Calculations on monoclinic InAl2NAs2 (Cm) with r2SCAN yield a shortest N nearest-neighbour distance of 1.888 Å and a maximum first-shell N–neighbour separation r_max of 2.235 Å.

Calculations on trigonal Hf3Zr2S6Se4 (P3m1) (external pressure of 2 GPa) with r2SCAN+D3(BJ) (remark: without LO-TO splitting) yield a highest-frequency Γ mode without LO–TO splitting of 353 cm-1.

Calculations on orthorhombic CuGeTe (Pmn2_1) with r2SCAN yield a crystallographic density D_x of 6.893 g/cm³, an average nearest-neighbor distance of 2.557 Å, a length of lattice vector a of 3.969 Å, a b-axis length of 5.031 Å, a cell length c of 6.365 Å and a mean Cu-site bond distance (CN = 6) of 2.587 Å.

With LDA, we obtain for MgAl2O4 spinel (uniaxially strained by +1% along [110]) an atomic volume of 9.3 Å³ per atom. In experiments on unstrained MgAl2O4 (Fd-3m), the volume is 9.87 Å³/atom (diffraction).

Calculations on tetragonal MgCdPb2P4 (I-4) with r2SCAN yield an atomic volume of 26.8 Å³ per atom.

Calculations on In4Al3Sb3As4 (R3m) with r2SCAN yield an atomic volume of 28.7 Å³ per atom.

Calculations on tetragonal PbSe2 (I4/mcm) (under biaxial strain of +0.75% in the (001) plane) with PBEsol yield an E_strain of 0.814 meV atom⁻¹ and a half-trace of the in-plane stress tensor (compression negative) of 0.662 GPa.

With RPA@r2SCAN, we obtain for cubic BAs (F-43m) a formation energy per atom of -0.16 eV per atom.

With PET-OMat-S (machine-learned potential), we obtain for ScCuOSe (P4/nmm) an arithmetic mean of the Voigt and Reuss shear moduli of 30.39 GPa, a Young's modulus (Voigt–Reuss–Hill average) of 81.64 GPa, an elastic stiffness constant C11 of 176.2 GPa, an elastic stiffness constant C12 of 57.36 GPa, an elastic stiffness constant C13 of 52.26 GPa and an elastic stiffness constant C33 of 118.9 GPa.

With PET-OMat-S (machine-learned potential), we obtain for KBaAgVSe4 (I-4) (remark: without LO-TO splitting) a highest-frequency Γ mode without LO–TO splitting of 312 cm-1.

Calculations on tetragonal Pb2SnSSe2 (I4mm) with PBEsol yield an atomic volume of 26.8 Å³ per atom.

Calculations on monoclinic Zr2PtSe3STe2 (Cm) with PET-OMat-S+D3(BJ) (machine-learned potential) yield an arithmetic mean of the Voigt and Reuss shear moduli of 23.93 GPa, a Young's modulus (Voigt–Reuss–Hill average) of 58.60 GPa, a highest zone-center phonon frequency of the computed cell of 369.9 cm-1 and a VRH Poisson's ratio of 0.224.